| compound | symmetry | system | theory | remark | result | measured |
|---|---|---|---|---|---|---|
| r-BN | R3m | sheet, 4 layers | r²SCAN | doubtful | ionization energy 6.09 eV | - |
| Na6SiTe | P-6m2 | (11-20) surface plane, 8.0 Å film | DFT-LDA | doubtful: it includes the strain energy of another functional's geometry | surface energy 0.35 J/m2 | - |
| pyrite-type ZnSe2 | Pa-3 | - | GGA-PBEsol | - | volume 20.2 Å³/atom | - |
| Ga3In2As5 | R3m | (11-20) surface plane, 8.3 Å film | MACE-MPA-0 (machine-learned potential) | - | surface energy 0.46 J/m2 | - |
| GeBi2Te4 | R3m | - | GGA-PBE | - | mean electron effective mass 0.12 m_e | - |
| Cr2WNbN2 | P4/nmm | (100) surface plane, 9.0 Å film | PW91 | doubtful: it includes the strain energy of another functional's geometry | surface energy 3.03 J/m2 | - |
| wurtzite GaP | - | (10-10) surface plane, 6.7 Å film | HSE06@PBE | - | computed smallest direct gap 2.371 eV | GaP (P63mc): band gap 2.19 eV (nanostructure, film, 10 K, photoluminescence excitation) |
| MoW3S4O4 | Cm | - | PBE+D3(BJ) | - | density 7.906 g/cm³; mean distance to the nearest neighbour 2.148 Å; lattice constant a 23.19 Å; lattice constant b 2.985 Å; lattice constant c 5.101 Å; β of the conventional cell 92.69 ° | - |
| HfZrN2 | P4/mmm | C substituting for N (next to 2 Hf and 4 Zr), 1 in 16 | GGA-PBEsol | - | substitution energy 1.64 eV | - |
| Ag3PS4 | Pmn21 | (100) surface, 3.8 Å film | GGA-PBEsol | - | computed smallest direct gap 1.877 eV | bulk Ag3PS4 (Pmn21): band gap 2.43 eV (powder, diffuse reflectance) |
| Ag3Au | - | (0001) film, about 9 Å thick, with Pt for the outermost Ag | WC | - | work function 5.62 eV | - |
| SnGeO4 | P21/c | (010) surface plane, 9.3 Å film | GGA-PBE | - | computed band gap 1.24 eV | - |
| TaTiSiGe | Pmn21 | (100) surface plane, 5.2 Å film | PET-MAD-S 1.6 (machine-learned potential) | - | surface energy 1.75 J/m2 | - |
| Ti2BaSrO6 | P4/mmm | - | HSE03 | - | computed band gap 3.04 eV | Ba0.5Sr0.5TiO3 (alloy, Pm-3m): optical gap 3.2 eV (film, spin-coated at 8000 rpm on Si, annealed at 850 C, Tauc plot from reflectance) |
| ZrSSe | P3m1 | sheet, 1 layer | DFT-LDA | doubtful | ionization energy 5.99 eV | - |
| tetragonal TiSrO3 | - | - | GGA-PBEsol | - | lattice constant a 5.487 Å; lattice constant c 7.809 Å; density 5.184 g/cm³; mean distance to the nearest neighbour 2.084 Å; shortest distance between two atoms 1.949 Å | a = 5.507, c = 7.796 Å (50 K); TiSrO3 (isometric, Pm-3m): density 5.13 g/cm³ (single crystal) |
| HfPdSi | Pnma | - | GGA-PBEsol | doubtful: it includes the strain energy of another functional's geometry | formation energy -1.02 eV/atom | - |
| Zr4N4Cl3Br | - | sheet | r2SCAN+D3(BJ) | doubtful | ionization energy 6.81 eV | - |
| TaC | - | (11-20) film, about 8 Å thick | PW91 | doubtful | density of states within about 0.2 eV of the Fermi level 0.367 states/eV per atom | - |
| rock-salt HfN | Fm-3m | (001) surface plane, 11.3 Å film | GGA-PBE | - | density of states within about 0.2 eV of the Fermi level 0.330 states/eV per atom | - |
| hexagonal GaTe | P63/mmc | sheet, 2 layers | rev-vdW-DF2 | - | ionization energy 5.13 eV | GaTe (C2/m): ionisation energy 4.95 eV |
| K2HCl | R-3m | (11-20) surface plane, 8.6 Å film | GGA-PBE | - | surface energy 0.24 J/m2 | - |
| ZnMg3Se4 | R-3m | - | GGA-PBEsol | - | bulk modulus 69 GPa | - |
| marcasite-type FeSe2 | - | (010) surface plane, 11.6 Å film | r2SCAN+rVV10 | doubtful | electron affinity 4.94 eV | - |
| SnK8Si3O12 | Pm | - | GGA-PBEsol | doubtful: the cell and its end members may not have kept one structure | energy of mixing from K2SnO3 and K2SiO3 in the Pnma structure 35.28 meV/atom | - |
| Zr2AsP3S12 | Pm | - | HSE06@PBE | - | computed band gap 2.35 eV | - |
| Al2SeS | P-6m2 | neutral vacant Al site (next to 1 Al and 3 Se), 32-atom cell, from the pure elements | r2SCAN+D3(BJ) | doubtful: it includes the strain energy of another functional's geometry | formation energy 2.88 eV | - |
| MoTaS2Se2 | P-6m2 | Se-site Te, 1 in 8 | PBE+D3(BJ) | doubtful | density of states within about 0.4 eV of the Fermi level 0.410 states/eV per atom | - |
| CuTi2S4 | I41/amd | In substituting for Cu, 1 in 4 | GGA-PBE | doubtful: it includes the strain energy of another functional's geometry | substitution energy 0.53 eV | - |
| AlIn2P2Sb | I4mm | - | SevenNet-0 (machine-learned potential) | - | volume 23.8 Å³/atom | - |
| HfSiC2 | P3m1 | - | r²SCAN | - | lattice constant a 3.364 Å; lattice constant c 5.352 Å | - |
| ZnInAlO4 | R3m | (11-20) surface, 6.6 Å film | r2SCAN+D3(BJ) | - | surface energy 1.47 J/m2 | - |